1. VNbCN (#156): SevenNet-0 (machine-learned potential) energy of formation -0.55 eV per atom
2. chalcopyrite GaLiTe₂: PBEsol energy of formation -0.58 eV per atom
3. CuMo (#129): PBE energy of formation 0.23 eV per atom
4. Au₂BaS₂ (#139): PBEsol energy of formation -0.68 eV per atom
5. InScN₂ (#156): LDA energy of formation -1.27 eV per atom
6. epsilon-HfH₂: SevenNet-l3i5 (machine-learned potential) energy of formation -0.48 eV per atom [measured: formation enthalpy = -132 kJ/mol]
7. Li₈Se₃S (#221): PBEsol energy of formation -1.28 eV per atom
8. CaIn2 (P63/mmc): PBEsol energy of formation -0.50 eV per atom
9. AlIn₂PSb₂ (#119): PBEsol energy of formation -0.10 eV per atom
10. Cu₃Pt (#47): PBEsol energy of formation -0.09 eV per atom [measured: Cu3Pt (Pm-3m): formation enthalpy = -43.2 kJ/mol]
11. CuZnN (F-43m): PBEsol energy of formation 0.46 eV per atom
12. CsO₃Br (#160): SevenNet-0 (machine-learned potential) energy of formation -0.73 eV per atom [measured: formation enthalpy = -374 kJ/mol (298 K)]
13. NbTaC (#156), (1+1) SL: r2SCAN energy of formation -0.68 eV per atom
14. MgAgSb (F-43m): PET-OMAD-S (machine-learned potential) energy of formation -0.25 eV per atom
15. PdNiSi4 (P4/mmm): PBE energy of formation -0.26 eV per atom
16. WGeSi (Fdd2): PW91 (remark: doubtful: it includes the strain energy of another functional's geometry) energy of formation 0.11 eV per atom
17. Ag₂AuSb (#156): SevenNet-0 (machine-learned potential) (remark: doubtful: it relaxed to a cell whose proportions differ from the given one's by over 8%) energy of formation 0.10 eV per atom
18. HfZrN₂ (#187): PBEsol energy of formation -1.87 eV per atom
19. TaSi2C3 (P3m1): PBEsol energy of formation 0.00 eV per atom
20. GeSiC₂ (#115): r2SCAN energy of formation -0.02 eV per atom
21. CuLi₂Ge (#216): PBEsol energy of formation -0.34 eV per atom
22. RuPdGe (#216): PBE energy of formation -0.08 eV per atom
23. Ni₂Pt₃ (#164): r2SCAN (remark: doubtful: it includes the strain energy of another functional's geometry) energy of formation 0.15 eV per atom
24. magnesite (MgCO3) (R-3c): PBE+D3(BJ) (remark: doubtful: it includes the strain energy of another functional's geometry) energy of formation -2.01 eV per atom [measured: formation enthalpy = -1112 kJ/mol (298.15 K, aqueous solubility measurements)]
25. NbHfCN (#156): PW91 energy of formation -1.09 eV per atom
26. AlGa₂PAs₂ (#119): PBEsol energy of formation -0.37 eV per atom
27. WTaSi₄ (#123): PET-OMAD-S (machine-learned potential) energy of formation -0.47 eV per atom
28. Sn₂Cu₃Pd₃ (#187): MACE-MPA-0 (machine-learned potential) energy of formation -0.28 eV per atom
29. PdPt3 (Pm-3m): r2SCAN energy of formation -0.03 eV per atom
30. Al₂WTi (#123): PBEsol energy of formation -0.15 eV per atom
31. NaCl-type LaTe: PET-OMAD-S (machine-learned potential) energy of formation -1.42 eV per atom [measured: formation enthalpy = -279.2 kJ/mol (298 K, Knudsen effusion mass spectrometry)]
32. Li₄IBr₃ (#221): PBEsol energy of formation -1.58 eV per atom